crystal  symmetry  method  volume [Å³/atom]  experiment
gallium(II) sulfide (GaS)  R3̄m  r2SCAN+D3(BJ)  21.5  GaS (P63/mmc): volume 21.57 Å³/atom (diffraction)